Q: What does EAM (force field) give for cubic Laves phase ZrW₂?
A: The mean atomic volume is 18.5 A^3/atom.
When ZrW2 (Fd-3m) is measured, the volume is 18.36 Å³/atom (diffraction).

Task: estimate the r²SCAN result for AlAs (-0.8% equibiaxial strain in (111)).
Answer: mean atomic volume 22.6 A^3/atom
Experimentally, unstrained AlAs (F-43m) has a volume of 22.67 Å³/atom (diffraction).